First-principles data

Formula & Symmetry & Theory & Result & measured \\
\hline
orthorhombic barium fluoride & Pnma & HSE06 & cell volume per atom 18 A^3/atom & BaF2 (Fm-3m): volume = 19.86 Å³/atom (diffraction) \\
monoclinic BiO$_3$TaTe & P2$_1$/m & r2SCAN & formation energy from the elements -2.0 eV/atom & - \\
tetragonal Cu$_2$HfTe$_4$Tl$_2$ & P4$_2$/mcm & HSE06 & calculated direct band gap 1.28 eV & - \\
hafnium indium carbide MAX phase & - & r2SCAN & mass per unit volume 11.42 g cm⁻³; cohesive energy 6.50 eV/atom; density of states at the Fermi level 0.23 per eV per atom & density = 11.57 g/cm³ (theoretical density from lattice parameters) \\